Computed values

When K2PtCl4 [P4/mmm] is calculated with r2SCAN, the magnetic moment per atom is 0.00 μ_B/atom.

When Gd4Mg5Ag7 [P-43m, cubic] is calculated with PBE, the G-modulus is 12 GPa and the Young's modulus E is 34 GPa.

We ran r2SCAN on Li3Ir [Fm-3m, cubic] and found that its formation energy is 0.07 eV per atom.

When O2H5Br [Pm, monoclinic] is calculated with optB86b-vdW, the magnetic moment per atom is 0.00 μ_B/atom.

When KGe2V3O9 [Cmcm, orthorhombic] is calculated with r2SCAN+U, the mass per unit volume is 3.91 g/cm3 and the formation energy with respect to competing phases is -12 meV/atom.

When CrPSe3 [C2/m, monoclinic] is calculated with PBE, the V/N is 25.3 A^3/atom.

We ran r2SCAN on W3ReB4 [Imm2, orthorhombic] (treated as non-magnetic) and found that its K0 is 363 GPa.

We ran r2SCAN+D4 on ScTeBr [Pmmn, orthorhombic] and found that its vacuum level difference across the freestanding monolayer is 0.00 eV and its monolayer electron affinity is 4.46 eV.

When SiNHCl7 [P1, triclinic] is calculated with r2SCAN+D4, the computed lowest direct bandgap is 2.78 eV.

When K2PtTe [Cmcm, orthorhombic] is calculated with r2SCAN, the V/N is 30.9 A^3/atom.

We ran HSE06 on CaAlSiH [P3m1] and found that its computed bandgap is 0.89 eV.

We ran r2SCAN on KLi2LaBi2 [P-3m1, trigonal] and found that its K0 is 24 GPa.

We ran r2SCAN on FeNi3 [I4/mmm, tetragonal] and found that its largest local moment is 3.11 μ_B, its μ0M is 1.37 T, its magnitude of the spin polarization at the Fermi level is 72 % and its lowest energy among non-FM spin configurations, referenced to FM is 86 meV per magnetic atom. As measured, FeNi3 (Pm-3m) has an ordered moment of 2.97 μB (for Fe, neutron diffraction). As measured, FeNi3 (fcc) has a saturation magnetisation of 1.265 T (300 K).

When antifluorite K2S is calculated with PBEsol, the (∂Eg/∂T)_V at T ≈ 300 K (fixed cell) is -0.838 meV/K, the optical dielectric constant ε∞ (PBEsol) is 3.2, the static dielectric constant (PBEsol) is 6.3 and the PBEsol mean polar optical phonon energy is 28 meV.

We ran PBE on La3B12O2 [I4/mmm, tetragonal] and found that its formation energy is -0.87 eV per atom.

We ran r2SCAN on BHS [R-3] and found that its mass per unit volume is 2.20 g/cm3 and its cohesive energy Ec is 4.18 eV per atom.

When K3Sb2Te3 [R3, rhombohedral] is calculated with r2SCAN+rVV10, the formation energy is -0.72 eV per atom.

When FeBe5 [F-43m, cubic] (treated as non-magnetic) is calculated with r2SCAN, the V/N is 8.1 A^3/atom.

We ran r2SCAN+rVV10 on Na4Ti11O24 [P21/m] and found that its V/N is 12.6 A^3/atom.

We ran HSE06 on Sr4CaO5 [R-3m] and found that its computed bandgap is 4.83 eV.

When Mg2RuH4 [Cmcm, orthorhombic] is calculated with HSE06, the computed lowest direct bandgap is 2.96 eV.

When FeMo2O7 [P6_3/m, hexagonal] is calculated with r2SCAN+U, the largest local moment is 3.47 μ_B, the μ0M is 0.00 T and the lowest energy among non-FM spin configurations, referenced to FM is -1 meV per magnetic atom.

We ran PBEsol+DMFT at 600 K with U = 6.4 eV, paramagnetic on rhombohedral CrCl3 (u: 6.4, double counting: following, kelvin: 600) and found that its computed paramagnetic-phase band gap from dynamical mean-field theory is 2.4 eV, its maximum persistent local magnetic moment along one axis in the paramagnetic state (DMFT) is 3.1 μ_B and its largest DMFT instantaneous local moment m_inst along the spin quantisation axis is 3.22 μ_B. In experiments on CrCl3 (R-3), the optical gap is 1.76 eV (single crystal, low-temperature absorbance).

When Cu3Co4O12 [Im-3, cubic] (treated as non-magnetic) is calculated with PBE, the formation energy is -0.67 eV per atom.